Computed values

With PBEsol, we obtain for Ru₅Pt (No. 187) (remark: without LO-TO splitting) a top zone-centre optical mode of 270 1/cm.
Calculations on InGaN2 (P3m1) (-3% uniaxial strain along [0001], other dimensions held) with r2SCAN (remark: without LO-TO splitting) yield a top zone-centre optical mode of 691 1/cm.
With r2SCAN, we obtain for TiPtO4 (I41md) (remark: without LO-TO splitting) a top zone-centre optical mode of 772 1/cm.
With PBEsol, we obtain for TiTaNb₄N₆ (No. 187) (remark: without LO-TO splitting) a top zone-centre optical mode of 674 1/cm.
Calculations on CuO₂F₆ (No. 2) (at 1 GPa) with HSE06+D3(BJ) (remark: without LO-TO splitting) yield a top zone-centre optical mode of 2022 1/cm.
Calculations on NaH₂N (No. 113) (-1.5% biaxial strain in the (001) plane, other dimensions held) with HSE06+D3 (remark: doubtful: the cell may not be fully relaxed; without LO-TO splitting) yield a top zone-centre optical mode of 3446 1/cm. Measurements on unstrained NaH2N (Fddd) find a highest zone-centre phonon of 3258 cm⁻¹ (powder, 295 K, Raman spectroscopy).
With vdW-DF3-opt1, we obtain for CdCo2P2 (I4/mmm) (+1.5% biaxial strain in the (100) plane) (remark: without LO-TO splitting) a top zone-centre optical mode of 440 1/cm.
Calculations on MgHg₂ZnTe₄ (No. 160) with r2SCAN (remark: without LO-TO splitting) yield a top zone-centre optical mode of 260 1/cm.
Calculations on LiPd2Si (Fm-3m) with r2SCAN (remark: without LO-TO splitting) yield a top zone-centre optical mode of 429 1/cm.
With HISS, we obtain for TiSe₂ (No. 136) (remark: without LO-TO splitting) a top zone-centre optical mode of 342 1/cm.
With r2SCAN, we obtain for Ba₆Sr₂MgCa₃ (No. 44) (+1.5% uniaxial strain along [100]) (remark: without LO-TO splitting) a top zone-centre optical mode of 123 1/cm.
With WC, we obtain for hexagonal diamond Si (No. 194) (remark: without LO-TO splitting) a top zone-centre optical mode of 511 1/cm. As measured, it has a highest zone-centre phonon of 516 cm⁻¹ (4-layer polytype, powder, Raman at room temperature).
Calculations on TaMo₅ (No. 65) with r2SCAN (remark: without LO-TO splitting) yield a top zone-centre optical mode of 276 1/cm.
Calculations on Zr2Ir (I4/mmm) with HSE06 (remark: without LO-TO splitting) yield a top zone-centre optical mode of 255 1/cm.
With r2SCAN+D3(BJ), we obtain for CsH₂N (No. 8) (+2% biaxial strain in the (100) plane) (remark: without LO-TO splitting) a top zone-centre optical mode of 3433 1/cm.
Calculations on HRhS₂ (No. 31) (+2% biaxial strain in the (010) plane, other dimensions held) with rVV10 (remark: without LO-TO splitting) yield a top zone-centre optical mode of 2495 1/cm.
With PET-OMat-S+D3(BJ) (machine-learned potential), we obtain for Rb2PdH6 (Fm-3m) (remark: without LO-TO splitting) a top zone-centre optical mode of 1941 1/cm.
With PBEsol+D3(BJ), we obtain for GaPSiTe (No. 156) (remark: doubtful: it relaxed to a cell whose proportions differ from the given one's by over 8%; without LO-TO splitting) a top zone-centre optical mode of 426 1/cm.
Calculations on cubic perovskite SrFeO₃ (No. 221) with MACE-MPA-0 (machine-learned potential) (remark: without LO-TO splitting) yield a top zone-centre optical mode of 410 1/cm. Measurements on it find a highest zone-centre phonon of 559 cm⁻¹ (cubic perovskite, 300 K, far-infrared ellipsometry).
With r2SCAN, we obtain for Cs₅K₃S₂Se₂ (No. 8) (-1.2% uniaxial strain along [100]) (remark: without LO-TO splitting) a top zone-centre optical mode of 174 1/cm.
Calculations on Ge₃H₁₂GaN (No. 160) with HSE06+D3 (remark: without LO-TO splitting) yield a top zone-centre optical mode of 2200 1/cm.
With r2SCAN, we obtain for AlHf₂Ti (No. 123) (on the lattice of HgHf2Ti) (remark: without LO-TO splitting) a top zone-centre optical mode of 260 1/cm.
Calculations on Pt₅ZnAl₂ (No. 65) with SevenNet-l3i5 (machine-learned potential) (remark: without LO-TO splitting) yield a top zone-centre optical mode of 249 1/cm.
With rVV10, we obtain for LaHBrI (R3m) (on the lattice of LaFBrI) (remark: without LO-TO splitting) a top zone-centre optical mode of 842 1/cm.